Computed values

## Rh$_{3}$Zn$_{2}$Sb [P-3m1, No. 164]
DFT-PBEsol results
volume: 14.3 Å³ per atom

## Zr$_{2}$Pd$_{2}$LiAg [Amm2, No. 38]
PET-OMat-S (machine-learned potential) results
remark: doubtful: the cell and its end members may not have kept one structure
energy of mixing from ZrPdAg and ZrPdLi in the I4mm structure: -8.079 meV/atom

## ReB$_{2}$ [R-3m, No. 166], (10-10) biaxial strain, ε = -1.6%
BEEF-vdW results
volume: 8.8 Å³ per atom
experimental value: unstrained ReB2 (P63/mmc): volume = 9.08 Å³/atom (diffraction)

## HfSnSe$_{2}$Te$_{2}$ [C2/m, No. 12], (100) biaxial strain, ε = -1%
HSE12+SOC results
density of states within about 0.2 eV of the Fermi level: 0.337 states/eV per atom